First-principles data

crystal  space group  case  theory  remark  computed smallest direct gap [eV]  experiment
aluminum monophosphide (AlP)  P63mc, #186  on the lattice of AlAs  RPBE  -  1.991  unstrained AlP (F-43m): smallest direct gap 3.55 eV (300 K)
TiZrCa2O6  Pmm2, #25  -  hybrid DFT (HSE06)  -  4.835  -
wurtzite gallium mononitride  -  -  PBE0@PBE  -  3.859  band gap 3.44 eV (2H, direct)
cinnabar mercury(II) telluride  -  -  PBE+D3  -  0.467  HgTe (zincblende, F-43m): band gap 0.0 eV (298 K, zero-gap, direct)
Zn2SeTe  P-4m2, #115  -  HSE06@PBE  -  1.878  ZnSe0.5Te0.5 (alloy, F-43m): band gap 2.3 eV
SiSn  R3m, #160  -  rSCAN  -  0.704  -
AlScN2  P3m1, #156  at 16 GPa  HSE03  -  3.091  -
MoWTe4  P-6m2, #187  at 1 GPa  HSE06@PBE  -  1.471  -
Al2Ga4P3As3  P3m1, #156  +1% uniaxial strain along [11-20], other dimensions held  HSE06@PBE  -  1.501  -
CuNaS  P4/nmm, #129  on the lattice of NaCuSe  hybrid DFT (HSE06)  -  1.226  -
zinc-blende SiGe  F-43m, #216  -1.5% biaxial strain in the (001) plane  DFT (PBE)  -  1.704  -
boron antimonide (BSb)  -  freestanding sheet, -1% biaxial strain in its plane  HSE06@PBE  -  0.504  -
2H-carborundum  -  +1.5% biaxial strain in the (0001) plane, other dimensions held  DFT (PBE)  -  3.746  unstrained SiC (3C, F-43m): smallest direct gap 6.0 eV (298 K)
HfSeO  -  sheet, +0.5% biaxial strain in its plane  rVV10  -  1.807  -
CuK2SbI6  Fm-3m, #225  -  DFT (r2SCAN)  doubtful: the gap is so narrow that the bands may be crossed or inverted  1.276  -
SnGeSi4O12  C2  -  B3LYP  -  5.960  -
Al2InN3  Cc, #9  -2.25% biaxial strain in the (001) plane  DFT (PBE)  -  2.314  -
W4SeTe7  P3m1  -  DFT (PBEsol)  -  0.674  -
Ge2SeTe  -  freestanding sheet, +1.5% biaxial strain in its plane  rev-vdW-DF2  -  0.826  -
VLi3S4  P-43m, #215  -  HSEsol  -  3.248  -
TiCdCu2Te4  I-42m, #121  -1% uniaxial strain along [110]  GLLB-SC  -  1.024  -
BaSnF4  R-3m  on the lattice of SrSnF4  DFT (PBE)  -  3.916  -
AlGaIn2P4  P-4m2, #115  +1% biaxial strain in the (001) plane  HSE06@PBE  -  2.005  -
Ga2AsBr  R3m  -1% biaxial strain in the (0001) plane  rev-vdW-DF2  -  1.152  -
Al2BiLuO6  R3, #146  +2.4% biaxial strain in the (0001) plane, other dimensions held  HSE06@PBE  -  4.292  -
thorium oxide sulfide (ThOS)  P4/nmm, #129  -  PBE0  -  2.637  band gap 2.22 eV (single crystal, single-crystal optical absorption)
Cs3KAg2Sb2  Pm  -3% biaxial strain in the (001) plane  HSE06@PBE  -  1.630  -
Tl2Pb3O5F2  I4/mmm, #139  on the lattice of Pb3In2O5F2  hybrid DFT (HSE06)  -  2.187  -
cubic yttrium sesquioxide  Ia-3, #206  -1.5% biaxial strain in the (001) plane  RPBE  -  4.346  unstrained Y2O3 (Ia-3): band gap 5.6 eV (approximate)
α-gallium sesquioxide  -  -  DFT-LDA  -  3.312  smallest direct gap 5.3 eV (α (corundum))
Si2GeO6  C222, #21  -3% biaxial strain in the (100) plane  PBE0@PBE  -  7.370  -
TlSr2AsI2  P-6m2, #187  +0.75% biaxial strain in the (0001) plane  hybrid DFT (HSE06)  -  1.139  -